Q: What does DFT (PBEsol) give for NaLaPt10 (#191)?
A: The average DOS within approximately ±0.4 eV of the Fermi level is 0.674 states/eV per atom.

Task: estimate the DFT (PBEsol) result for β-trigermanium tetranitride (#176).
Answer: ρ 5.246 g cm⁻³, average nearest-neighbour interatomic distance 1.837 Å, lattice parameter along the a axis 8.057 Å, unit-cell parameter c 3.085 Å and mean distance d_avg of the 4 nearest atoms from the Ge site 1.841 Å
Experimentally, it has a = 8.032 Å (powder diffraction). Experimentally, Ge3N4 (hexagonal) has a density of 5.25 g/cm³ (powder, 298 K).

Q: What does PBE+rVV10L give for B1 indium mononitride?
A: The average DOS within approximately ±0.2 eV of the Fermi level is 0.014 states/eV per atom, the arithmetic mean of the Voigt and Reuss shear moduli is 96.89 GPa, the Hill-averaged Young's modulus is 243.3 GPa, the stiffness matrix element C11 is 264.1 GPa, the stiffness matrix element C12 is 116.5 GPa and the stiffness matrix element C44 is 116.2 GPa.

Task: estimate the PET-OMAD-S (machine-learned potential) result for orthorhombic PtSi (Pnma) (+1% uniaxial strain along [100]).
Answer: E_strained − E_unstrained 0.614 meV per atom and applied uniaxial stress (σ > 0 for tension) 1.318 GPa

Task: estimate the DFT (PBE) result for Cu6InSn (#25).
Answer: average DOS within approximately ±0.2 eV of the Fermi level 0.360 states/eV per atom

Task: estimate the r2SCAN+rVV10 result for α-SnS (Pnma).
Answer: lattice parameter along the a axis 11.22 Å, b lattice parameter 3.962 Å, unit-cell parameter c 4.436 Å, ρ 5.076 g cm⁻³, average nearest-neighbour interatomic distance 2.633 Å and minimum distance from Sn to any other atom 2.633 Å
Experiment gives it a = 11.19, b = 3.98, c = 4.33 Å (295 K, synchrotron powder XRD, on the paper's own axes) and a density of 5.08 g/cm³ (288 to 298 K).

Task: estimate the hybrid DFT (HSE06) result for CdI2-type SiS2 (P-3m1).
Answer: calculated Eg (direct) 2.866 eV

Task: estimate the DFT (r2SCAN) result for SrVO3 (Pm-3m) (on the lattice of SrMoO3).
Answer: average DOS within approximately ±0.2 eV of the Fermi level 0.340 states/eV per atom, spin polarization near EF 99.99 % and highest spin moment of any atom 1.075 Bohr magnetons

Task: estimate the DFT (PBE) result for Ga2AlP2Sb (#44) (-2.25% equibiaxial strain in (001)).
Answer: E_strained − E_unstrained 8.766 meV per atom and average in-plane normal stress (+ tensile, − compressive) -2.652 GPa

Q: What does DFT (PBE) give for Ta3Nb4N7 (#139)?
A: The lattice parameter along the a axis is 3.109 Å, the unit-cell parameter c is 31.33 Å, the ρ is 11.10 g cm⁻³, the average nearest-neighbour interatomic distance is 2.192 Å, the shortest Nb–neighbor distance in the first coordination shell is 2.214 Å and the longest Nb bond length in the first coordination shell is 2.338 Å.

Task: estimate the SevenNet-l3i5 (machine-learned potential) result for Ti3MoCo8 (R3m).
Answer: lowest zone-centre optic mode frequency (negative when imaginary) 45.42 cm⁻¹

Task: estimate the DFT (LDA) result for a freestanding sheet of TiPt2Se3S3 (using the SnPt2Se3S3 cell parameters) (remark: doubtful).
Answer: work function Φ 5.45 eV